Calculated properties

Task: estimate the PBEsol result for AgAuZnGeTe4 (I-4, tetragonal).
Answer: volume per atom 29 Å3/atom

Task: estimate the PBEsol result for Mg2PbSnTe4 (Pmm2, orthorhombic).
Answer: volume per atom 29 Å3/atom

Q: What does PET-OMAD-S (machine-learned potential) give for Zn2SnSiAs4 (I-42m)?
A: The volume per atom is 23 Å3/atom.

In the lab, LiMnO2 (Pmmn) shows a volume of 9.23 Å³/atom (diffraction).
Q: What does MACE-MPA-0 (machine-learned potential) give for LiMnO2 (lithium manganese(III) oxide) (P2/c, monoclinic)?
A: The volume per atom is 10 Å3/atom.

Q: What does r2SCAN+D4 give for Ba2OBrI (C2/m)?
A: The volume per atom is 38 Å3/atom.

Task: estimate the LDA result for RbYSeTe (R3m, rhombohedral).
Answer: volume per atom 32 Å3/atom

Q: What does r²SCAN give for KNaCdSnS4 (I-4)?
A: The volume per atom is 27 Å3/atom.

Task: estimate the PET-OMat-S (machine-learned potential) result for Al3InAsSb3 (Cm).
Answer: volume per atom 30 Å3/atom

Task: estimate the revTPSS result for HfRuCoGa (F-43m).
Answer: volume per atom 14 Å3/atom

Q: What does HSE06 give for AgTl2AsS2 (I-4m2, tetragonal) (at 1 GPa)?
A: The volume per atom is 27 Å3/atom.

Q: What does BEEF-vdW give for WNb2Mo5 (I4/mmm, tetragonal)?
A: The volume per atom is 16 Å3/atom.

Q: What does optPBE-vdW give for LuSc2Sn3O6 (C2/m, monoclinic)?
A: The volume per atom is 16 Å3/atom.